DFT results

| Compound | Space group | Case | experimental value | Method | Result |
|---|---|---|---|---|---|
| CsRbAg2Te2 | P-3m1 | - | - | DFT-HSE06 | calculated smallest direct gap 1.327 eV |
| Cd3Zn2S3Se2 | R3m | - | - | DFT-HSE06 | calculated smallest direct gap 2.159 eV; hole mass (harmonic mean over directions) 0.351 m_e |
| CsLi2RbTe2 | P4mm | - | - | LDA (VWN) | calculated smallest direct gap 2.014 eV |
| FrO4TaTl2 | I-42m | - | - | mBJ | calculated smallest direct gap 2.906 eV |
| Pb2Cd2S3Te | Pm | +1.5% uniaxial strain along [010] | - | HISS | calculated smallest direct gap 2.390 eV; energy relative to the unstrained cell 0.811 meV/atom; uniaxial stress, positive in tension 0.566 GPa |
| scheelite-type CaO4W | - | uniaxial strain ∥ [001]: +2%, transverse dimensions constant | - | RS-DDH | calculated smallest direct gap 6.771 eV |
| ordered Ga0.25Al0.75N | C2/m | (001) in-plane biaxial strain of -1% | Ga0.25Al0.75N (alloy, wurtzite, P63mc): band gap 5.25 eV (film, 300 K, deep-UV photoluminescence) | HSE12 | calculated smallest direct gap 5.660 eV |
| BaPdF6 | Fm-3m | - | - | HSE12s | calculated smallest direct gap 5.319 eV; hole mass (harmonic mean over directions) 7.992 m_e; shear modulus (Hill average) 15.17 GPa; Young's modulus (Hill average) 40.87 GPa; elastic constant C11 111.0 GPa; elastic constant C12 11.24 GPa |
| AlTe | R-3m | (0001) biaxial strain, ε_∥ = +1.5%, ε_⊥ = 0 | - | r²SCAN+rVV10 | calculated smallest direct gap 1.637 eV |
| stannite Cu2Se4SnZn | - | - | Cu2Se4SnZn (I-4): band gap 1.0 eV (direct) | HISS | calculated smallest direct gap 1.220 eV |
| Cl5LiSn2 | P1 | - | - | DD-r²SCANH+SOC | calculated smallest direct gap 4.276 eV |
| TaNbSb2O10 | Amm2 | - | - | HISS | calculated smallest direct gap 6.162 eV; hole mass (harmonic mean over directions) 9.181 m_e; shear modulus (Hill average) 36.29 GPa; Young's modulus (Hill average) 96.43 GPa; Poisson's ratio (Hill average) 0.329; longitudinal speed of sound in a polycrystal 5.424 km/s |